| crystal | symmetry | system | expt. | theory | average volume per atom [A^3/atom] |
|---|---|---|---|---|---|
| Cd6S2SeTe3 | P3m1, #156 | ε_biax = -1.6% in the (10-10) plane | - | hybrid DFT (HSE06) | 30.3 |
| HfNb2Si2C5 | R3m, #160 | ε_biax = -3% in the (0001) plane | - | DFT (PBEsol) | 12.3 |
| Mn16SiGe | C2/m, #12 | - | - | HSEsol | 10.3 |
| Nb2SSeTe2 | P3m1 | -0.5% biaxial strain in the (0001) plane | - | r2SCAN+rVV10 | 24.1 |
| La4Pd3Rh | P-1, #2 | P1 ordered phase, 25% dissimilar pairs | - | DFT (r2SCAN) | 25.1 |
| Ca3La6BC2Ga3 | C2/m, #12 | - | - | DFT (PBEsol) | 26.0 |
| C6H7N3OS | P21/c, #14 | under 1 GPa | C6H7N3OS (P21/c) at ambient pressure: volume = 9.96 Å³/atom (294 K, diffraction) | r2SCAN+D3(BJ) | 9.6 |
| Ag2Te2O7 | Imma, #74 | ε_biax = -0.75% in the (001) plane | - | DFT (PBEsol) | 12.8 |
| Zn3Be2S4Se | I-4m2, #119 | - | - | DFT (r2SCAN) | 18.0 |
| tetragonal dizinc titanate | - | - | volume = 10.81 Å³/atom (diffraction) | rigid-ion Morse (force field) | 10.7 |
| Ti2Cu3 | P4/nmm, #129 | ε_biax = +1.2% in the (001) plane | unstrained Ti2Cu3 (P4/nmm): volume = 13.67 Å³/atom (diffraction) | hybrid DFT (HSE06) | 13.9 |
| NbMoWReSe8 | Pmm2, #25 | ε_biax = +0.75% in the (010) plane | - | GFN1-xTB (tight binding) | 18.6 |